LiFeVO4 (space group Cmcm) by r2SCAN meta-GGA => magnetic moment per atom 0.00 Bohr magnetons per atom
orthorhombic TlEuI3 (space group Cmcm) by r2SCAN+rVV10 (remark: the magnetic order is undecided) => magnetic moment per atom 1.40 Bohr magnetons per atom
trigonal ZrBr2 (zirconium dibromide) (space group P-3m1) by DFT (PBE) => density ρ 4.84 g/cm3, energy above the convex hull of competing phases 106 meV/atom, cohesive energy 4.20 eV/atom, N(E_F) 0.43 per eV per atom; vs measured: ZrBr2 (phase not stated): density = 5 g/cm³
rhombohedral Ca3MnS4 (space group R-3m) by r2SCAN meta-GGA => magnetic moment per atom 0.00 Bohr magnetons per atom
tetragonal La4Mg4Pb5 (space group I4/mmm) by r2SCAN meta-GGA => atomic volume 31.4 Å³ per atom
tetragonal U4As3S5 (space group P-42m) by r2SCAN meta-GGA => atomic volume 21.3 Å³ per atom
hexagonal Sr2Ca2Al5 (space group P63/mmc) by r2SCAN meta-GGA => calculated bandgap 0.00 eV
Ni3Ge (space group Fm-3m) by r2SCAN meta-GGA => magnetic moment per atom 0.00 Bohr magnetons per atom
Lu2BeB2C2 (space group Cmmm) by r2SCAN meta-GGA => atomic volume 11.9 Å³ per atom
KNi5As3 (space group Cmcm) by r2SCAN meta-GGA => formation energy per atom -0.36 eV/atom
tetragonal LiTl2AuF6 (space group I4/mmm) by HSE06 hybrid DFT => atomic volume 16.4 Å³ per atom
trigonal PrIrPtB (space group P3212), spin-unpolarized by DFT (PBE) => formation energy per atom -0.74 eV/atom
orthorhombic GdPtIn (space group Pnma) by r2SCAN meta-GGA => formation energy per atom -1.06 eV/atom
tetragonal Pd5Au2Hg (space group I4/mmm) by DFT (PBE) => center of gravity of the occupied Au d-projected DOS -3.50 eV
AgBiS2 (space group Pnnm) by r2SCAN+D4 => atomic volume 23.4 Å³ per atom; vs measured: AgBiS2 (P-3m1): volume = 22.79 Å³/atom (diffraction)
tetragonal MnPdSb (space group P4/nmm) by r2SCAN meta-GGA => energy above the convex hull of competing phases 80 meV/atom, N(E_F) 0.32 per eV per atom
Cs2At5Cl (space group P21/m) by r2SCAN+rVV10 => density ρ 6.07 g/cm3, energy above the convex hull of competing phases 18 meV/atom
orthorhombic ScSnSe2Br (space group Pnma) by DFT (PBE) => formation energy per atom -1.20 eV/atom
YCrO4 (space group I41/amd) by r2SCAN+U => formation energy per atom -2.79 eV/atom
A15 Mo3Ga by r2SCAN meta-GGA => atomic volume 15.1 Å³ per atom; vs measured: volume = 15.06 Å³/atom (30 K, diffraction)
CsK2LiSe4 (space group Ccce) by r2SCAN meta-GGA => calculated E_g^dir 2.00 eV
monoclinic LaBiSb4 (space group P21/m) by r2SCAN meta-GGA => density ρ 7.09 g/cm3, energy above the convex hull of competing phases 27 meV/atom, cohesive energy 3.23 eV/atom, N(E_F) 0.26 per eV per atom
K2HfZr3O9 (space group P21/m) by r2SCAN meta-GGA => atomic volume 15.2 Å³ per atom
tetragonal VCr4 (space group I4/mmm) by DFT (PBE) => formation energy per atom -0.05 eV/atom
tetragonal Cu2ZnTiS4 (space group I-4) by HSE06 hybrid DFT => calculated E_g^dir 2.21 eV, density ρ 3.97 g/cm3
spinel MgV2O4 (space group Fd-3m), double counting: following, kelvin: 600 by PBEsol+DMFT at 600 K, paramagnetic => PM-phase electronic gap within DMFT 0.4 eV, DMFT long-time local moment along one axis in the paramagnetic state, maximum over sites 1.9 μ_B, largest instantaneous local magnetic moment along one axis from DMFT 2.14 μ_B
trigonal Si4BiAs5 (space group P-3m1) by r2SCAN meta-GGA => atomic volume 25.8 Å³ per atom
orthorhombic Cs2NiSb2 (space group Imma) by r2SCAN meta-GGA => atomic volume 66.3 Å³ per atom
delta′-dititanium nitride by r2SCAN meta-GGA => formation energy per atom -1.44 eV/atom; vs measured: Ti2N (P42/mnm): formation enthalpy = -397.4 kJ/mol (handbook value quoted as experimental)
MnFeO(AsO4) (space group C2/c) by PBE+U => formation energy per atom -1.73 eV/atom
tetragonal Rb2NiP2 (space group I4/m) by r2SCAN meta-GGA (remark: the magnetic order is undecided) => largest atomic magnetic moment 0.25 μ_B, magnetisation μ_0M 0.00 T, energy by which FM order is favored over the best competing order -1 meV per magnetic atom
tetragonal Ti3Fe3C (space group P4/mmm) by r2SCAN meta-GGA => formation energy per atom -0.30 eV/atom